Computed values

WFe2Ni intermetallic (P4/mmm) / r2SCAN / mean atomic volume: 12 Å³/atom
Mg3La3NiPd2 intermetallic (P-62m), (10-10) in-plane biaxial strain of +1% / HSE06 / mean atomic volume: 24 Å³/atom
In3AlGa2As3Sb3 (P31m) / PBEsol / mean atomic volume: 28 Å³/atom
MnGa2Se4 (I-4) / HSE06 / mean atomic volume: 26 Å³/atom; vs experimental value: volume 24.76 Å³/atom (diffraction)
hafnium iron boride HfFe2B2 (I4/mmm), (001) in-plane biaxial strain of +1.5% / PBEsol / mean atomic volume: 10 Å³/atom
BaMg2Au2 intermetallic (I4/mmm), uniaxial [001] strain of +1.5% / LDA / mean atomic volume: 24 Å³/atom
molybdenum nickel arsenide MoNi9As2 (P4/mmm), (110) in-plane biaxial strain of +2.4% / r2SCAN / mean atomic volume: 12 Å³/atom
ruthenium nickel germanide RuNi2Ge4 (R-3m) / PBEsol / mean atomic volume: 15 Å³/atom
ordered PbHgSe0.5Te1.5 (P-4m2) / LAK / mean atomic volume: 42 Å³/atom
IrCuAl2 intermetallic (Cmme) / HSE06 / mean atomic volume: 13 Å³/atom
SnSO3 (P21/m) / PBEsol / mean atomic volume: 15 Å³/atom
PdNi2 intermetallic (P-3m1) / WC / mean atomic volume: 12 Å³/atom
indium aluminum phosphide InAl5P6 (C222), (001) in-plane biaxial strain of -2.25% / GFN1-xTB (tight binding) / mean atomic volume: 22 Å³/atom
HfNbCoGe2 (C2/m), +1% biaxial strain in the (001) plane / MACE-MPA-0 (machine-learned potential) / mean atomic volume: 16 Å³/atom
Ta4Pt5Pd intermetallic (P4/mmm), uniaxial [100] strain of +3% / r2SCAN+rVV10 / mean atomic volume: 16 Å³/atom
gallium tin bismuth arsenide Ga2Sn4BiAs (Aem2), (001) in-plane biaxial strain of +3.6% / PBEsol / mean atomic volume: 32 Å³/atom
aluminum titanium oxide Al2Ti2O7 (C2/m) / SevenNet-l3i5 (machine-learned potential) / mean atomic volume: 12 Å³/atom
CCl3F3Si (C2/m), at 3 GPa / LDA / mean atomic volume: 16 Å³/atom; vs experimental value: CCl3F3Si (C2/m) at ambient pressure: volume 21.24 Å³/atom (diffraction)
zirconium sulfide ZrS3 (Cmcm), uniaxial [001] strain of +1% / GFN1-xTB (tight binding) (remark: doubtful: it relaxed to a cell whose proportions differ from the given one's by over 8%) / mean atomic volume: 19 Å³/atom
Cu2ZnGeS2Se2 (P1) / r2SCAN / mean atomic volume: 20 Å³/atom
TaI3Br (C2/m) / SevenNet-0+D3(BJ) (machine-learned potential) / mean atomic volume: 33 Å³/atom
Mg2Pb3S3Se2 (Imm2), (001) in-plane biaxial strain of -1% / PBEsol / mean atomic volume: 23 Å³/atom
strontium yttrium molybdenum oxide Sr3Y2MoO9 (P-3m1) / HSE06 / mean atomic volume: 15 Å³/atom
ErScP2O8 (I-4m2) / PBEsol / mean atomic volume: 11 Å³/atom
rubidium gold carbide RbAuC2 (P4/mmm) / CAM-B3LYP / mean atomic volume: 27 Å³/atom
ordered Cs0.5Rb0.5CdSb0.5As0.5 (Imm2) / PBEsol / mean atomic volume: 32 Å³/atom
ordered Ba0.5Sr0.5MgIn3 (C222) / r2SCAN / mean atomic volume: 29 Å³/atom
titanium tantalum niobium carbide Ti2Ta2Nb2C3 (C2/m), uniaxial [100] strain of -0.75% / r2SCAN / mean atomic volume: 14 Å³/atom
magnesium vanadium oxide MgVO3 (Cmcm), (010) in-plane biaxial strain of -3% / r2SCAN / mean atomic volume: 13 Å³/atom; vs experimental value: unstrained MgVO3 (Cmmm): volume 13.88 Å³/atom (diffraction)
La4FeAg2 (C2/m), at 6 GPa / HSE06 (remark: doubtful: it relaxed to a cell whose proportions differ from the given one's by over 8%) / mean atomic volume: 24 Å³/atom
NaLiGeTeO6 (R3) / PET-MAD-S 1.6 (machine-learned potential) / mean atomic volume: 12 Å³/atom
marcasite FeS2, uniaxial [010] strain of +2.4% / r2SCAN / mean atomic volume: 14 Å³/atom; vs experimental value: unstrained FeS2 (Pnnm): volume 13.61 Å³/atom (diffraction)